First-principles data

AlB2N3 (Imm2) by PET-OMAD-S (machine-learned potential) → incompressibility 287 GPa
Cs2SrSn2Se2S2 (C2/m, No. 12) by optB88-vdW → incompressibility 21 GPa
Ta3Nb2 (I4/mmm, No. 139) by DFT-PBEsol → ΔH_f 0.00 eV atom⁻¹
RhAl3 (Cmcm) by PBEsol+DMFT → largest persistent d-electron local moment in the paramagnet 0.026 μ_B, maximum instantaneous local moment of a d shell 1.121 μ_B, quasi-particle mass in units of the bare band mass 1.030
MgSiF6 (Fm-3m, No. 225) by AFQMC → cohesive energy of the solid 5.048 eV atom⁻¹
GaAl3As2PSb (Pm), +1% biaxial strain in the (001) plane, other dimensions held by DFT (r2SCAN) → energy difference ΔE with respect to the unstrained lattice 2.562 meV per atom, average in-plane stress (tensile positive) 1.685 GPa
V2Mn (I4/mmm, No. 139), ε_biax = -1.5% in the (110) plane, all other strains zero by DFT-PBEsol (remark: without LO-TO splitting) → top zone-centre optical mode 377 cm^-1
InAl3Sb4 (P3m1, No. 156), biaxial ε_∥ = +1%, (11-20) plane by PET-OMat-S (machine-learned potential) → volume 32.2 Å^3/atom
Sc2Co2MnRuGe4 (C222, No. 21) by MACE-MPA-0 (machine-learned potential) (remark: not the ground state) → wavenumber of the lowest-lying optical phonon at the Brillouin zone centre (negative if imaginary) 66.70 cm^-1
ScCoC2 (P4/nmm, No. 129) by optB88-vdW → volume 10.1 Å^3/atom
Fe2Cu3 (I4/mmm, No. 139) by EAM (force field) → incompressibility 129 GPa
La6LuScO2 (Fm-3m, No. 225), biaxial ε_∥ = +0.5%, (001) plane by DFT (r2SCAN) → volume 27.4 Å^3/atom
SrSnS2 (Pmc21, No. 26) by rev-vdW-DF2 → electron effective mass 0.12 mₑ
CaPdIn5 (P4/mmm, No. 123) by r2SCAN+SOC → N(E) within ~0.2 eV of E_F 0.343 states/eV per atom
Ge5SSe3Te (R3m, No. 160) by DFT (LDA) (remark: doubtful: it relaxed to a cell whose proportions differ from the given one's by over 8%) → ΔH_f -0.26 eV atom⁻¹
CaCu2Al (R-3m) by DFT-PBEsol (remark: without LO-TO splitting) → top zone-centre optical mode 342 cm^-1
chalcopyrite ZnSiAs2 (I-42d, No. 122), at a pressure of 2 GPa by DFT (r2SCAN) (remark: without LO-TO splitting) → top zone-centre optical mode 407 cm^-1
Zr3S2Se4 (R3, No. 146), at a pressure of 1.5 GPa by SevenNet-l3i5+D3(BJ) (machine-learned potential) → volume 23.0 Å^3/atom
TaNiAs (P63/mmc) by AM05 → N(E) within ~0.2 eV of E_F 0.437 states/eV per atom
Li6Br2ICl3 (P1) by DFT-PBEsol → Voigt–Reuss–Hill shear modulus 6.87 GPa, modulus of elasticity (Hill average) 18.65 GPa, maximum zone-centre phonon frequency ω_max of the modelled cell 383.6 cm^-1, energy of mixing ΔE_mix (reference states: Li3BrI2 and Li3BrCl2, both in space group Imm2) 7.932 meV per atom, VRH Poisson's ratio 0.358, speed of sound (longitudinal, polycrystalline) 3.468 km/s
Ba2TiTaO6 (Fm-3m, No. 225) by hybrid DFT (HSE06) (remark: without LO-TO splitting) → top zone-centre optical mode 744 cm^-1
LiIrS2 (R-3m, No. 166) by DFT (r2SCAN) → one-third of the trace of the high-frequency dielectric tensor 9.551, isotropically averaged refractive index n(λ → ∞) 3.091
TaPbSe2 (P-6m2, No. 187) by DFT-PBEsol → volume 23.8 Å^3/atom [experiment: volume = 23.96 Å³/atom (diffraction)]
Ag4TeS7 (P1, No. 1) by DFT (r2SCAN) → static dielectric constant κ 11.7